| Compound | Space group | Case | Theory | Volume [Å³/atom] | experiment |
|---|---|---|---|---|---|
| tetragonal V8Pd | #139 | at 3 GPa | MEAM (force field) | 13.8 | - |
| tetragonal cesium lead bromide | #140 | - | SCAN+rVV10 | 39.5 | CsPbBr3 (Pnma): volume 39.66 Å³/atom (293 K, diffraction) |
| monoclinic Ba2V3O9 | #4 | +2.25% uniaxial strain along [001] | PET-OMat-S (machine-learned potential) | 16.1 | unstrained Ba2V3O9 (P21): volume 14.70 Å³/atom (diffraction) |
| monoclinic Ti4CO | #10 | - | PBEsol | 12.3 | - |
| tetragonal MgCoNi2C | #123 | - | AM05 | 10.6 | - |
| monoclinic In4SeS3 | #6 | - | SevenNet-0+D3(BJ) (machine-learned potential) | 27.2 | - |
| tetragonal HfAlC2 | #123 | -2.4% uniaxial strain along [001] | HISS | 11.2 | - |
| monoclinic Mg2Bi2O7 | #12 | - | HSEsol | 14.4 | - |
| tetragonal Y3O4Br | #123 | - | rMS-RPBEl | 17.9 | - |
| tetragonal WMn2Pt | #123 | +0.8% uniaxial strain along [110] | LDA | 12.7 | - |
| hexagonal BaCaAs2 | #187 | +1% uniaxial strain along [1-100] | LDA | 29.5 | - |
| tetragonal SrCaLi | #129 | - | r²SCAN+D3(BJ) | 40.5 | - |